According to r2SCAN+rVV10, KTaWO6 (Ima2) has a mean atomic volume of 15.5 Å^3/atom.

According to r2SCAN+rVV10, Ba2SrO3 (Immm) has a mean atomic volume of 19.6 Å^3/atom.

At the r²SCAN level, intermetallic SrIrGa4 (Pmma) shows a mean atomic volume of 19.5 Å^3/atom.

At the r²SCAN level, Rb2TiV2O8 (P4bm) shows a mean atomic volume of 17.2 Å^3/atom.

At the r²SCAN level, Li2NiSn2 (I41/amd) shows a mean atomic volume of 18.0 Å^3/atom.

At the r2SCAN+rVV10 level, Hg4In5Te (mercury indium telluride) (R-3m) shows a mean atomic volume of 26.9 Å^3/atom.

According to r2SCAN+D4, rhombohedral germanium selenide has a mean atomic volume of 23.2 Å^3/atom. Experimentally, GeSe (Pnma) has a volume of 22.91 Å³/atom (diffraction).

According to r²SCAN, Sc2GeTe4 (C2/m) has a mean atomic volume of 30.1 Å^3/atom.

At the r2SCAN+rVV10 level, In3AsSe2 (I4/mmm) shows a mean atomic volume of 23.8 Å^3/atom.

At the r2SCAN+rVV10 level, Mg2CdZn2Se5 (magnesium cadmium zinc selenide) (Imm2) shows a mean atomic volume of 25.0 Å^3/atom.

At the r2SCAN+rVV10 level, Pd2Se3 (palladium selenide) (Pmmn) shows a mean atomic volume of 23.7 Å^3/atom.

According to r2SCAN+rVV10, intermetallic Li2Ag (P6/mmm) has a mean atomic volume of 15.9 Å^3/atom.